Simulation summary

formula; space group; case; lab value; theory; remark; result
wolframite nickel tungstate; -; -; optical gap = 3.0 eV (from a Tauc plot that assumes an indirect gap, at room temperature, by optical absorption, on a platelet of compacted powder), ordered moment = 2.25 μB (for Ni, by neutron diffraction, on a single crystal); HISS; not the ground state; "theoretical largest energy gap near the Fermi level 4.552 eV; theoretical energy separation between the highest filled and lowest empty states 4.552 eV; maximum spin magnetic moment on a single atom 1.782 μ_B"
Zr2Hf3S9Se; P3m1; chlorine on the sulfur site (site 7 of 9), 1 out of 27; -; rVV10; doubtful; theoretical largest energy gap near the Fermi level 0.202 eV
hexagonal delafossite CuYO2; -; silicon on the copper site, dopant: Si, 25%; undoped CuYO2 (phase not stated): optical gap = 3.5 eV; HSE06; -; "theoretical largest energy gap near the Fermi level 0.642 eV; theoretical energy separation between the highest filled and lowest empty states 0.000 eV"
chalcopyrite silver indium sulfide; I-42d; selenium on the indium site, 1 out of 8; undoped AgInS2 (chalcopyrite, I-42d): band gap = 1.9 eV (298 K, low-temperature form); r2SCAN; -; "theoretical largest energy gap near the Fermi level 0.444 eV; theoretical energy separation between the highest filled and lowest empty states 0.060 eV"
4H-zinc sulphide; P6_3mc; iodine on the sulfur site (site 2 of 2), 1 out of 16; undoped ZnS (4H, P63mc): band gap = 3.85 eV; HSE06; doubtful: the cell, or its vacuum, may be too small for this result; theoretical largest energy gap near the Fermi level 2.345 eV
PdFr2Br6; Fm-3m; -; -; DD-r2SCANH; -; "theoretical largest energy gap near the Fermi level 2.621 eV; theoretical energy separation between the highest filled and lowest empty states 2.621 eV"
NaBa4B3N6; Im-3m; Sr substituting for Ba, 1 in 16; -; DD-r2SCANH; -; "theoretical largest energy gap near the Fermi level 4.143 eV; theoretical energy separation between the highest filled and lowest empty states 4.143 eV"
chalcopyrite CuAlSe2; I-42d; -; band gap = 2.7 eV (chalcopyrite, 298 K); HSE06; -; "theoretical largest energy gap near the Fermi level 2.298 eV; theoretical energy separation between the highest filled and lowest empty states 2.298 eV"
RbCN5O2; P1; -; -; LDA; -; "theoretical largest energy gap near the Fermi level 2.810 eV; theoretical energy separation between the highest filled and lowest empty states 2.810 eV"
Cd3S2Te; Cm; manganese on the cadmium site (next to 3 S and 1 Te), 1 out of 15; -; Hartree-Fock; -; "theoretical largest energy gap near the Fermi level 7.383 eV; theoretical energy separation between the highest filled and lowest empty states 7.383 eV"
Ta2Ba4O9; P6_3/m; magnesium on the barium site (site 2 of 3), 1 out of 8; -; HSE06; -; "theoretical largest energy gap near the Fermi level 5.418 eV; theoretical energy separation between the highest filled and lowest empty states 5.418 eV"
2H-tungsten diselenide; P6_3/mmc; cobalt on the tungsten site, 1 out of 8; undoped WSe2 (P63/mmc): band gap = 1.2 eV (indirect); DD-RSH-CAM; doubtful; theoretical largest energy gap near the Fermi level 0.557 eV
TiTlCs2Cl6; Fm-3m; -; -; r2SCAN-L; doubtful: the cells may be in different spin or electronic states, so their differences needn't come from the stated change; theoretical largest energy gap near the Fermi level 2.338 eV
Rb3NaBe2F8; P-3m1; neutral F vacancy (5-fold site), 28-atom cell; -; HSE06; -; "theoretical largest energy gap near the Fermi level 5.761 eV; theoretical energy separation between the highest filled and lowest empty states 1.070 eV; net magnetic moment of the simulation cell (spin only) 1 μ_B; maximum spin magnetic moment on a single atom 0.135 μ_B"
Pb7SeTe6; I4/mmm; -; -; M05; -; "theoretical largest energy gap near the Fermi level 1.590 eV; theoretical energy separation between the highest filled and lowest empty states 1.590 eV"
Al6GaP7; R3; indium on the aluminum site (site 2 of 2), 1 out of 12; -; HSE06; -; "theoretical largest energy gap near the Fermi level 2.307 eV; theoretical energy separation between the highest filled and lowest empty states 2.307 eV"
Bi3SbSe3Te3; Cm; neutral antimony-on-bismuth antisite (site 1 of 3), 30 atoms per supercell; -; mBEEF; -; "theoretical largest energy gap near the Fermi level 0.512 eV; theoretical energy separation between the highest filled and lowest empty states 0.512 eV"
K2Ca2SbBi; P4mm; -; -; B1WC; -; "theoretical largest energy gap near the Fermi level 1.891 eV; theoretical energy separation between the highest filled and lowest empty states 1.891 eV"
CaMnC2O6; R-3; La substituting for Ca, 1 in 4; -; HSEsol; -; "theoretical largest energy gap near the Fermi level 4.443 eV; theoretical energy separation between the highest filled and lowest empty states 0.000 eV; net magnetic moment of the simulation cell (spin only) 19 μ_B; maximum spin magnetic moment on a single atom 4.563 μ_B"
alpha-V2O5; Pmmn; Li substituting for V, 1 in 8; undoped V2O5 (layered bulk V2O5, Pmmn): optical gap = 2.35 eV (optical measurement from earlier literature); PBEsol; -; "theoretical largest energy gap near the Fermi level 1.316 eV; theoretical energy separation between the highest filled and lowest empty states 1.316 eV"
YInSe2; R-3m; Sn substituting for Y, 1 in 7; -; HSE06; -; "theoretical largest energy gap near the Fermi level 1.002 eV; theoretical energy separation between the highest filled and lowest empty states 0.000 eV"
LuBi2O4At; P4/mmm; -; -; r2SCAN+rVV10; -; "theoretical largest energy gap near the Fermi level 0.899 eV; theoretical energy separation between the highest filled and lowest empty states 0.899 eV"
Ga3In4N7; R3m; neutral indium-on-gallium antisite (site 1 of 3), 42 atoms per supercell; -; HISS; -; "theoretical largest energy gap near the Fermi level 1.674 eV; theoretical energy separation between the highest filled and lowest empty states 1.674 eV"
ZnCd3Se2Te2; Pmm2; neutral cadmium-on-zinc antisite, 32 atoms per supercell; -; r2SCAN+SOC; -; "theoretical largest energy gap near the Fermi level 0.775 eV; theoretical energy separation between the highest filled and lowest empty states 0.775 eV"
hexalithium uranate (Li6UO6); R-3m; fluorine on the oxygen site, 1 out of 24; -; DD-r2SCANH; doubtful; theoretical largest energy gap near the Fermi level 4.272 eV
NaRb2AsF6; Fm-3m; -; -; PBEsol; -; "theoretical largest energy gap near the Fermi level 4.527 eV; theoretical energy separation between the highest filled and lowest empty states 4.527 eV"
Nb3AgO8; Cm; -; -; r2SCAN; -; "theoretical largest energy gap near the Fermi level 2.176 eV; theoretical energy separation between the highest filled and lowest empty states 2.176 eV"
PdTeI2; -; 2D slab; -; vdW-DF3-opt1; -; "theoretical largest energy gap near the Fermi level 0.440 eV; theoretical energy separation between the highest filled and lowest empty states 0.440 eV"
Ga2S2Te; I4_1md; selenium on the tellurium site, 1 out of 6; -; r2SCAN; -; "theoretical largest energy gap near the Fermi level 2.438 eV; theoretical energy separation between the highest filled and lowest empty states 2.438 eV"
AlCdSbSe; R3m; -; -; HSE06; -; "theoretical largest energy gap near the Fermi level 1.230 eV; theoretical energy separation between the highest filled and lowest empty states 1.230 eV"
ordered InSe0.75S0.25; Imm2; neutral indium self-interstitial, 32 atoms per supercell; -; r2SCAN+D3(BJ); doubtful: the cells may differ in a second way, such as a distortion that only some of them made, so their differences needn't come from the stated change; theoretical largest energy gap near the Fermi level 0.752 eV
HfHg3S2Cl6; P2_1/c; bromine on the chlorine site (site 2 of 3), 1 out of 24; -; PBEsol; -; "theoretical largest energy gap near the Fermi level 2.740 eV; theoretical energy separation between the highest filled and lowest empty states 2.740 eV"